Compound	Symmetry	Case	Method	Remark	Result	observed
monoclinic CuBaB2O5	C2	-	revPBE+D3	-	spin moment of Cu 0.60 μB	-
hexagonal Cs2W3O12Te	P63	-	vdW-DF3-opt2, Reuss's bound, as under hydrostatic pressure	-	bulk modulus 50 GPa	-
triclinic InTlP2Se6	P-1	-	DFT-HSE06	it relaxed far from the starting structure	lattice constant a 6.537 Å; lattice constant b 8.242 Å; lattice constant c 12.271 Å; cell angle α 103.52 degrees; cell angle β 94.37 degrees; cell angle γ 107.43 degrees	-
monoclinic dicopper tin trisulfide	-	-	BLYP	without LO-TO splitting	highest zone-center phonon frequency 301 cm⁻¹	-
cubic calcium hexaboride (CaB6)	Pm-3m	-	SCAN	-	isotropic shear modulus 93.9 GPa; isotropic Young's modulus 235 GPa; isotropic Poisson's ratio 0.251; elastic constant C11 462 GPa; elastic constant C12 4.6 GPa; elastic constant C13 4.6 GPa	Young's modulus = 452 GPa (CaB6 type)
HfGeO4	I41/a	-	DFT-r2SCAN	-	volume 10.3 Å³ per atom	volume = 10.34 Å³/atom (diffraction)
NaSmP2S6	P21/c	on the r2SCAN structure	G0W0@PBE	4f levels left out	theoretical band gap 4.25 eV	-
berthierite (FeSb2S4)	Pnma	-	DFT-PBEsol	-	net magnetic moment 0.00 μB per atom	-
monoclinic V2NaO4	C2/c	-	BLYP	-	formation energy -2.37 eV per atom	-
cubic BiPdGd	F-43m	-	PBE+D3	-	formation energy -0.94 eV per atom	-
body-centered orthorhombic beryllium hydride	-	-	revTPSS	-	lattice constant a 4.095 Å; lattice constant b 8.942 Å; lattice constant c 7.657 Å	a = 4.16, b = 9.082, c = 7.707 Å (diffraction, on the paper's own axes)
quartz-type germania	-	structure from r2SCAN relaxation	diffusion Monte Carlo	-	cohesive energy 5.07 eV per atom	cohesive energy = 4.9094 eV per atom (hexagonal, 0 K)
alpha-dysprosium(III) sulfide	-	structure from r2SCAN relaxation	PBE0	4f levels left out	theoretical band gap 2.15 eV	band gap = 1.77 eV (orthorhombic)
cubic cesium sodium iron chloride	-	-	BEEF-vdW	-	net magnetic moment 0.50 μB per atom	-
zinc-blende gallium(III) arsenide	F-43m	-	B3LYP	-	lattice constant a 5.763 Å	a = 5.653 Å (cubic)
Ti2GaN	P63/mmc	-	r2SCAN+D4	-	elastic constant C33 310 GPa; elastic constant C44 134 GPa; elastic constant C66 125 GPa	-
monoclinic Pb2Nb2O15Se4	C2/c	-	LAK	-	theoretical least direct gap 3.16 eV	-
GdFeO3	Pnma	-	r2SCAN+D4	without LO-TO splitting	highest zone-center phonon frequency 631 cm⁻¹	highest zone-centre phonon = 640.5 cm⁻¹ (powder, 80 K, Raman)
orthorhombic praseodymium scandate (PrScO3)	Pnma	structure from r2SCAN relaxation	r2SCAN with independent particles and HSE06's gap, at long wavelengths	-	refractive index 2.04; birefringence 0.0452	PrScO3 (Pnma): refractive index = 2.2 (film, ellipsometry at 400 nm)
SrIn2As2	P63/mmc	-	r2SCAN+rVV10	-	volume 28.1 Å³ per atom	-
cubic V2FeO4	Fd-3m	-	RPBE	-	formation energy -1.79 eV per atom	-
HgCr2S4	Fd-3m	on the r2SCAN structure	r2SCAN with its own U and V	-	spin moment of Cr 3.08 μB	ordered moment = 2.71 μB (for Cr, 4.2 K)
rock-salt cesium hydride	-	-	DFT-PBE	-	bulk modulus 9 GPa	bulk modulus = 8 GPa (powder, high-pressure X-ray diffraction)
brunogeierite (iron orthogermanate)	-	DFT+U geometry obtained with the r2SCAN functional	HISS	-	theoretical band gap 3.57 eV	optical gap = 2.3 eV (spinel, single crystal, approximate, optical absorption edge)
Cs2KMnF6	Fm-3m	-	PBE+D3	-	spin moment of Mn 3.17 μB	-
orthorhombic Cr3B4	Immm	-	r2SCANh	-	lattice constant a 2.920 Å; lattice constant b 3.108 Å; lattice constant c 12.915 Å	a = 2.949, b = 2.992 Å (powder, X-ray diffraction, on the paper's own axes)
rhombohedral silver tantalate	R3c	-	HSE06, corrected for spin-orbit coupling	-	theoretical band gap 3.48 eV	-
monoclinic gallium(III) oxide	-	-	vdW-DF-cx	-	volume 10.7 Å³ per atom	volume = 10.44 Å³/atom (273 K, diffraction)
LiNO3	R-3c	-	r2SCAN0	-	lattice constant a 4.638 Å; lattice constant c 14.931 Å	a = 4.68, c = 15.23 Å (G0_1 type)
monoclinic Nb2K3AsSe11	Cc	-	r2SCAN-L	-	theoretical least direct gap 1.38 eV	-
rock-salt SrTe	Fm-3m	-	r2SCAN0	-	lattice constant a 6.695 Å	a = 6.66 Å (cF8)
orthorhombic Lu7CsSe11	Cmce	at the r2SCAN+rVV10 geometry	r2SCAN+rVV10 with independent particles and HSE06's gap, where absorption reaches 1 per μm	by direct transitions alone, 0.55 eV above the indirect gap	theoretical optical gap 2.80 eV	-